First-principles data

Pt-Cu-Al compound Pt₂CuAl₄ [R3̄m]
functional: SevenNet-0 (machine-learned potential)
volume: 15.4 Å³ per atom

nickel palladium germanide Ni₅PdGe₃ [Amm2]
functional: HSE06
remark: doubtful: it relaxed to a cell whose proportions differ from the given one's by over 8%
volume: 12.3 Å³ per atom

Pd-Zn compound Pd₂Zn [Pnma]
functional: PBEsol
volume: 14.1 Å³ per atom

Al3 As3 In1 Sb1 [P3m1], -2% (0001) biaxial strain
functional: PET-MAD-S 1.6 (machine-learned potential)
volume: 25.1 Å³ per atom

Pb3ZnSTe3 [R3m]
functional: LDA
volume: 33.7 Å³ per atom

KAu2P [I-42d], -1.5% biaxial strain in the (001) plane
functional: r2SCAN
volume: 30.0 Å³ per atom

Ta-W-Pt compound TaW₃Pt₂ [Cmmm]
functional: HSE06
volume: 15.8 Å³ per atom

alpha-MoO3 [Pnma], +1.6% biaxial strain in the (010) plane
functional: r2SCAN+rVV10
volume: 12.6 Å³ per atom
lab value: unstrained MoO3 (Pnma): volume 12.69 Å³/atom (diffraction)